Computed values

revPBE gives TaMnSi (P31m, No. 157) an average DOS within approximately ±0.4 eV of the Fermi level of 0.661 states/eV per atom, a degree of spin polarisation around E_F of 20.64 % and a maximum spin magnetic moment on a single atom of 0.707 μB.
MACE-MPA-0 (machine-learned potential) predicts that HfSnO4 (P21/m, No. 11) has an average volume per atom of 12.0 A^3/atom.
PBEsol gives a vanadium atom occupying a titanium lattice site (site 2 of 2) in HfTi2TaSi8 (Pm, No. 6) (sublattice concentration 1/4) an average DOS within approximately ±0.4 eV of the Fermi level of 0.413 states/eV per atom.
PBE predicts that the (11-20) surface of GaAlNP (R3m) (5.3 Å film) has a γ_surf of 0.73 J/m².
AM05 gives a zirconium atom occupying a chromium lattice site (ZrCr) in chromium dihydride (CrH2) (Fm-3m, No. 225) (sublattice concentration 1/8) (remark: not the ground state) an average DOS within approximately ±0.4 eV of the Fermi level of 0.596 states/eV per atom, a degree of spin polarisation around E_F of 15.09 %, a total spin moment per cell of 6.955 μB and a maximum spin magnetic moment on a single atom of 1.286 μB.
PBEsol predicts that LaCu2Sn2 (P4/nmm, No. 129) has an average volume per atom of 20.9 A^3/atom. In the lab, it shows a volume of 20.94 Å³/atom (diffraction).
LDA predicts that the (11-20) face of V2CO (R-3m, No. 166) (5.8-Å-thick slab) has an average nearest-neighbor distance ⟨d_NN⟩ of 1.940 angstrom, a vertical distance between the film's topmost and bottommost nuclei of 4.580 angstrom and a separation of the closest pair of atoms of 1.905 angstrom.
r²SCAN gives In substituting for Si (site 4 of 9) in GeSi9C2 (Cm) (1 in 18) an average DOS within approximately ±0.4 eV of the Fermi level of 0.165 states/eV per atom.
PBE predicts that a neutral Ga-on-Sb antisite (site 3 of 5) in InGa4Sb5 (Cm) (30-atom cell) has a calculated HOMO-LUMO gap of 0.000 eV.
PBEsol predicts that a mercury atom occupying a gallium lattice site (HgGa) (next to 3 P and 1 Sb) in Ga5P2As2Sb (Cm, No. 8) (sublattice concentration 1/15) has a calculated HOMO-LUMO gap of 0.000 eV.
r²SCAN gives a neutral aluminum-on-platinum antisite (AlPt) in B20 PtAl (P213, No. 198) (supercell of 32 atoms, under aluminum-rich conditions) a defect formation enthalpy ΔH_f of -0.22 eV.
r²SCAN gives a neutral Ag-on-Au antisite in AuAgTe4 (P2/c) (24-atom cell) a mean radial displacement of the defect's first coordination shell (positive outward) of 0.039 angstrom and a maximum displacement of a host atom from its unrelaxed position of 0.041 angstrom.
r²SCAN gives a carbon atom occupying a nitrogen lattice site (C_{N}) (next to 5 Hf and 1 V) in Hf3VN4 (Cmmm, No. 65) (sublattice concentration 1/16) (remark: doubtful: it includes the strain energy of another functional's geometry) a substitution energy E_sub of 1.21 eV.
PBE gives a neutral native aluminum interstitial (Al_{i}) in ordered AlP0.5As0.5 (R3m, No. 160) (28 atoms per supercell) a maximum displacement of a host atom from its unrelaxed position of 0.212 angstrom.
PET-OMat-S (machine-learned potential) predicts that the (001) face of rock-salt hafnium nitride (4.5-Å-thick slab) has a γ_surf of 1.21 J/m².
PBEsol predicts that GaAl2P2As (Imm2, No. 44) has an average volume per atom of 21.1 A^3/atom.